First-principles data

YScGaN3 (P3m1, trigonal) by r²SCAN+D3(BJ) (remark: without LO-TO splitting) => ω_max(Γ) 639 cm^-1
SrRh2 (Fd-3m) by PET-OMat-S (machine-learned potential) (remark: without LO-TO splitting) => ω_max(Γ) 200 cm^-1
2H-WTe2 by rev-vdW-DF2 (remark: without LO-TO splitting) => ω_max(Γ) 239 cm^-1
L10 NiCu (P4/mmm, tetragonal), +4.5% biaxial strain in the (100) plane, other dimensions held by LDA (remark: without LO-TO splitting) => ω_max(Γ) 238 cm^-1
As2Te3, atomically thin sheet, +1.5% uniaxial strain along a shortest lattice vector, other dimensions held by PBEsol (remark: without LO-TO splitting) => ω_max(Γ) 208 cm^-1
FeAl (Pm-3m), +1.6% biaxial strain in the (001) plane, other dimensions held by PET-OMat-S (machine-learned potential) (remark: without LO-TO splitting) => ω_max(Γ) 322 cm^-1
Ge7Si (Pmm2, orthorhombic), +1.5% biaxial strain in the (100) plane by Tersoff (force field) (remark: without LO-TO splitting) => ω_max(Γ) 409 cm^-1
NiAl2 (I4/mmm) by r2SCAN (remark: without LO-TO splitting) => ω_max(Γ) 458 cm^-1
PtPbCSn (P3m1, trigonal) by MACE-MPA-0 (machine-learned potential) (remark: without LO-TO splitting) => ω_max(Γ) 492 cm^-1
TiY2Ge2 (P4/mbm, tetragonal) by PET-OMat-S (machine-learned potential) (remark: without LO-TO splitting) => ω_max(Γ) 210 cm^-1
beta-GaSe, +1.6% biaxial strain in the (0001) plane, other dimensions held by vdW-DF-cx (remark: without LO-TO splitting) => ω_max(Γ) 296 cm^-1 [experiment: unstrained GaSe (hexagonal layered (beta), P63/mmc): highest zone-centre phonon 306.4 cm⁻¹ (single crystal, Raman scattering)]
Ba2ZrTaO6 (P4/mmm) by MACE-MPA-0 (machine-learned potential) (remark: without LO-TO splitting) => ω_max(Γ) 562 cm^-1